First-principles data

1. AcAlGeO5 (space group Pbam): r2SCAN volume 12.2 Å³/atom
2. Cs3Bi2Br9 (space group P-3m1): HSE06+D3 magnetic moment 0.00 μB/atom
3. ZrN₂ (space group No. 140): r2SCAN+rVV10 volume 10.0 Å³/atom
4. PdGa2Se4 (space group I4/m): r2SCAN+rVV10 lowest optical vibration at Γ 84 cm⁻¹, highest vibration at Γ, with the longitudinal shift 290 cm⁻¹, polar coupling factor 1/ε∞ − 1/ε0 0.0239
5. BaInSn (space group P3m1): r2SCAN phonon-limited resistivity at 300 K along the best direction in r2SCAN 91.10 μΩ cm, ratio of the highest to the lowest resistivity by direction in r2SCAN 1.21, phonon-limited resistivity at 77 K by Ziman's formula 22.73 μΩ cm, rise of the phonon-limited resistivity with temperature at 300 K in r2SCAN 0.34 % per K, Drude lifetime of the electrons at 300 K in r2SCAN 5.0 fs, plasma energy in r2SCAN 3.17 eV
6. YbAuSi (space group Imm2): r2SCAN volume 19.5 Å³/atom [experiment: volume = 19.49 Å³/atom (diffraction)]
7. MgIrGa₂ (space group No. 225): a learned potential, which relaxed it where DFT didn't volume, as a learned potential alone relaxes it 14.88 Å³ per atom, formation energy, as a learned potential alone relaxes it -0.309 eV per atom, energy above rivals, as a learned potential alone relaxes it 225 meV per atom
8. NaAsH₂ (space group No. 5): r2SCAN+rVV10 density 2.60 g/cm³, energy above competing phases 56 meV/atom, cohesive energy 2.42 eV/atom
9. Sr₃As₁₀P₄ (space group No. 14): r2SCAN+rVV10 formation energy -0.50 eV/atom
10. Li2NiF4 (space group I4/mmm), compare: mixture: PBE volume in PBE 10.20 Å³ per atom, formation energy in PBE -2.391 eV per atom, largest moment on an atom in PBE 1.57 μB
11. Pb2GeCl6 (space group P212121): r2SCAN+rVV10 density 5.07 g/cm³, energy above competing phases 20 meV/atom, cohesive energy 3.29 eV/atom
12. ScNb₃O₆ (space group No. 182): r2SCAN, of the electrons alone, at long wavelengths refractive index 3.050, birefringence 1.142
13. AgCu₃TiSe₄ (space group No. 215), temperature: 600, doping: 21: a relaxation time of 10 fs in r2SCAN with spin-orbit coupling peak power factor with electrons at 600 K for 10 fs 32.7 μW/(cm K²), peak power factor with holes at 600 K for 10 fs 48.6 μW/(cm K²)
14. CsBeBr3 (space group P63/mmc): HSE06 calculated band gap 5.22 eV
15. Pb₂InNbO₆ (space group No. 44): DD-r2SCANH with spin-orbit coupling excess of the least direct gap over the band gap by DD-r2SCANH 0.25 eV
16. CaAu (space group Cmcm): anisotropic Eliashberg theory in PBEsol superconducting temperature by anisotropic Eliashberg theory 0.0 K
17. SrAu2Si2 (space group I4/mmm): anisotropic Eliashberg theory in PBEsol superconducting temperature by anisotropic Eliashberg theory 0.4 K
18. ThNi2Si2 (space group I4/mmm), compare: structure: RPBE volume in RPBE 16.27 Å³ per atom, formation energy in RPBE -0.836 eV per atom [experiment: volume = 15.87 Å³/atom (diffraction)]
19. CsPdTlAs₂ (space group No. 63), gap: HSE06, wavelength: 589, thickness: 500: an independent-particle absorption spectrum (r2SCAN+rVV10, shifted to HSE06's gap) calculated height of the onset of absorption above the band gap 0.19 eV
20. SrC6H (space group R3m): r2SCAN+rVV10 density 3.16 g/cm³, energy above competing phases -7 meV/atom, cohesive energy 6.49 eV/atom, states at Fermi level 0.20 per eV per atom
21. Sc₂Cr₃Si₄ (space group No. 62): PBEsol formation energy -0.65 eV/atom
22. Zr₂S₃ (space group No. 12): r2SCAN width of the hyperbolic range of photon energy 0.12 eV, chroma C* 22, lightness L* 60, redness a* 16, yellowness b* 16, least plasma energy over polarisations 3.14 eV
23. LiMgAs (space group F-43m): HSE06, of the electrons alone, at long wavelengths birefringence 0.000, refractive index 2.640
24. Li2ZnGe3 (space group Pna21), compare: mixture: LDA calculated band gap in LDA 0.00 eV